We ran MACE-MPA-0 (machine-learned potential) on Co₂Hf₃Si₄ in C2/m and found that its volume is 15.0 Å³/atom.
We ran hybrid DFT (HSE06) on Ta4NbW5 in Cmmm and found that its volume is 16.7 Å³/atom.
When BaPb₃Mg₂F₁₂ in Amm2 is calculated with hybrid DFT (HSE06), the volume is 14.2 Å³/atom.
We ran MACE-MPA-0 (machine-learned potential) on RbLi₂BiCl₆ in R-3 and found that its volume is 31.1 Å³/atom.
We ran DFT (r2SCAN) on TaAlF₅ in C2/m and found that its volume is 12.1 Å³/atom.
When Be₃HgTe₂S₂ in Cmm2 is calculated with r2SCAN+rVV10, the volume is 20.9 Å³/atom.
We ran hybrid DFT (HSE06) on Ba2MgS2I2 in I4/mmm and found that its volume is 32.0 Å³/atom.
When LuS (Fm-3m) is measured, the volume is 18.85 Å³/atom (diffraction). We ran PET-MAD-S 1.6 (machine-learned potential) on rock-salt lutetium monosulfide and found that its volume is 19.4 Å³/atom.
When W2MoSeS3Te2 in Cm is calculated with HSE06+D3, the volume is 20.6 Å³/atom.
We ran DFT (r2SCAN) on InGaAlP₃ in Pmm2 and found that its volume is 22.0 Å³/atom.
When Mg₂Al₂S₅ in C2/m is calculated with r2SCAN+D3(BJ), the volume is 19.6 Å³/atom.
When PdFe₆ in C2/m is calculated with DFT (PBEsol), the volume is 11.8 Å³/atom.
When Ge₃Si₂C in Cm is calculated with DFT (PBEsol), the volume is 17.6 Å³/atom.
We ran DFT (PBEsol) on NaTbSe₂ in R-3m and found that its volume is 25.1 Å³/atom.
When Zr₄AuAg in P4/mmm is calculated with r2SCAN+D3(BJ), the volume is 20.9 Å³/atom.
When GeSSe in P21/c is calculated with rev-vdW-DF2, the volume is 25.5 Å³/atom.
When Ba₃SrAu₄Sn₄ in C2/m is calculated with DFT (PBEsol), the volume is 29.9 Å³/atom.
When Sc2MoO6 in I-42m is calculated with PET-OMAD-S (machine-learned potential), the volume is 12.0 Å³/atom.
When CsKIn₂F₆ in R3 is calculated with N12, the volume is 19.7 Å³/atom.
We ran MACE-MPA-0 (machine-learned potential) on IrAgGe2 in Pmn21 and found that its volume is 17.1 Å³/atom.
When TiCu5 in F-43m is calculated with DFT (r2SCAN), the volume is 12.5 Å³/atom.
We ran DFT (PBEsol) on Nb₆Mn₅Ru in Immm and found that its volume is 14.2 Å³/atom.
When V₂MoOs in Fm-3m is calculated with SevenNet-l3i5 (machine-learned potential), the volume is 14.1 Å³/atom.
As measured, LaCuSTe (P21/c) has a volume of 23.46 Å³/atom (153 K, diffraction). When LaCuSTe in P2₁/c is calculated with vdW-DF3-opt1, the volume is 23.0 Å³/atom.
When ordered Hf₀.₅Zr₀.₅Pt₈ in C2/m is calculated with DFT (r2SCAN), the volume is 15.7 Å³/atom.
When Zr₃Hf₂TiGe₂P in Amm2 is calculated with DFT (PBEsol), the volume is 18.2 Å³/atom.
We ran PET-MAD-S 1.6 (machine-learned potential) on ZrIr₂In in I4/mmm and found that its volume is 17.1 Å³/atom.
In the lab, LaTaO4 (Cmc21) shows a volume of 13.72 Å³/atom (diffraction). We ran MS1 on lanthanum tantalate in P2/c and found that its volume is 13.9 Å³/atom.
We ran r2SCAN+D3(BJ) on HfVSnS₆ in Cm and found that its volume is 21.2 Å³/atom.
When PdTl₆ in P4/mmm is calculated with hybrid DFT (HSE06), the volume is 28.0 Å³/atom.
When strontium tungstate in Cmc2₁ is calculated with DFT (r2SCAN), the volume is 13.5 Å³/atom.
Experimentally, MoNiP (P-62m) has a volume of 12.24 Å³/atom (diffraction). When MoNiP in P-62m is calculated with BEEF-vdW, the volume is 12.4 Å³/atom.